beta-Si3N4 [P63/m], +2% biaxial strain in the (10-10) plane by PBEsol => lattice constant c 2.969 Å, density 3.099 g/cm³, mean distance to the nearest neighbour 1.745 Å, shortest distance from N to its first shell of neighbours 1.737 Å, longest distance from N to its first shell of neighbours 1.765 Å, strain normal to the (10-10) plane -1.488 % [measured: unstrained Si3N4 (P63/m): a = 7.604, c = 2.906 Å (295 K, diffraction); unstrained Si3N4 (β, P63/m): density = 3170 kg/m³]
Ge₂SiC [P-4m2, No. 115], +2% biaxial strain in the (100) plane by r2SCAN => lattice constant c 5.251 Å, density 4.551 g/cm³, mean distance to the nearest neighbour 2.165 Å, shortest distance from Ge to its first shell of neighbours 2.096 Å, longest distance from Ge to its first shell of neighbours 2.352 Å, strain normal to the (100) plane -0.893 %
HfZrGe₂O₈ [I-4, No. 82], +2.25% biaxial strain in the (100) plane by PBEsol => lattice constant c 10.75 Å, density 7.071 g/cm³, mean distance to the nearest neighbour 1.845 Å, shortest distance from O to its first shell of neighbours 1.786 Å, longest distance from O to its first shell of neighbours 1.793 Å, strain normal to the (100) plane -1.735 %
ZrRuN2 [R-3m], -1.5% uniaxial strain along [11-20] by PBEsol => lattice constant c 13.32 Å, density 8.904 g/cm³, mean distance to the nearest neighbour 2.162 Å, shortest distance from Ru to its first shell of neighbours 2.138 Å, longest distance from Ru to its first shell of neighbours 2.151 Å, mean transverse strain 0.449 %
Gd₂AuSn₄ [P-4m2, No. 115], -2.4% uniaxial strain along [100] by PBEsol => lattice constant c 9.024 Å, density 9.231 g/cm³, mean distance to the nearest neighbour 2.942 Å, shortest distance from Gd to its first shell of neighbours 2.972 Å, longest distance from Gd to its first shell of neighbours 3.748 Å, mean transverse strain 0.919 %
TaNiGa₂ [I4/mmm, No. 139] by PBEsol (remark: doubtful) => lattice constant c 8.029 Å
Sc₃Ga₅BAl₃N₁₂ [P31m, No. 157], -1% biaxial strain in the (10-10) plane by r2SCAN => lattice constant c 10.21 Å, density 4.597 g/cm³, mean distance to the nearest neighbour 1.864 Å, shortest distance from Ga to its first shell of neighbours 1.898 Å, longest distance from Ga to its first shell of neighbours 2.052 Å, strain normal to the (10-10) plane 0.764 %
La4Zr3O12 [R-3], -1.6% biaxial strain in the (10-10) plane by PBE => lattice constant c 26.52 Å, density 6.481 g/cm³, mean distance to the nearest neighbour 2.145 Å, shortest distance from O to its first shell of neighbours 2.049 Å, longest distance from O to its first shell of neighbours 2.442 Å, strain normal to the (10-10) plane 1.223 %